| formula | symmetry | system | theory | remark | result | observed |
|---|---|---|---|---|---|---|
| tetragonal Tl<sub>2</sub>PbSiTe<sub>4</sub> | I-42m | - | r2SCAN+rVV10 | - | enthalpy of formation -0.30 eV atom⁻¹ | - |
| tetragonal SrAg<sub>4</sub>Ga<sub>2</sub> | I4/mmm | - | r2SCAN+rVV10 | - | density 8.12 g/cm3; energy above the lowest-energy combination of other phases 108 meV atom⁻¹; cohesive energy E<sub>c</sub> 3.11 eV atom⁻¹; D(E<sub>F</sub>) 0.32 per eV per atom | - |
| monoclinic K<sub>3</sub>BP<sub>2</sub> | C2/c | - | HSE06+D3 | - | calculated minimum direct energy gap 2.63 eV; density 1.95 g/cm3; energy above the lowest-energy combination of other phases -44 meV atom⁻¹ | K3BP2 (monoclinic): density = 1.802 g/cm³ (single crystal, X-ray density) |
| TmPtGa5 | P4/mmm | - | r²SCAN | 4f moments left out | net magnetization 0.00 Bohr magnetons per atom | - |
| Pr12Mg60C | P-6m2 | no spin | r²SCAN | - | density 2.83 g/cm3; D(E<sub>F</sub>) 0.536 per eV per atom | - |
| monoclinic Y<sub>3</sub>In<sub>5</sub>S<sub>12</sub> | P2<sub>1</sub>/m | - | r2SCAN+rVV10 | - | net magnetization 0.00 Bohr magnetons per atom | - |
| LiZnN | F-43m | - | HSE06 | - | calculated minimum direct energy gap 1.90 eV | band gap = 1.98 eV (photoacoustic spectroscopy) |
| tetragonal AgMg<sub>2</sub>GaTe<sub>4</sub> | I-42m | - | G0W0 with the Wannier-Mott model (from r2SCAN) | with the binding by the Wannier-Mott model | calculated E<sub>g</sub>^opt (G0W0+BSE) 2.53 eV; lowest direct exciton energy (G0W0+BSE) 2.53 eV | - |
| triclinic iron(II) pyroborate (Fe<sub>2</sub>B<sub>2</sub>O<sub>5</sub>) | P-1 | - | r²SCAN | - | B<sub>0</sub> 130 GPa | - |
| monoclinic Ba<sub>3</sub>Sn<sub>2</sub>S<sub>7</sub> | P2<sub>1</sub>/c | point defect K<sub>Ba</sub> | derived from HSE06, and from the study of a defect (r2SCAN+rVV10, against HSE06's band edges, with one trapped carrier's self-interaction removed) | - | depth of the dopant acceptor level from the nearest band edge 0.75 eV | - |
| triclinic Zn<sub>12</sub>SnGe<sub>5</sub>O<sub>24</sub> | P1 | (10-2)-oriented surface | r²SCAN | - | γ<sub>surf</sub> 1.12 J m-2 | - |
| cubic Sc<sub>6</sub>Ga<sub>2</sub>O | Fm-3m | (311)-oriented surface | r2SCAN+rVV10 | - | γ<sub>surf</sub> 1.53 J m-2 | - |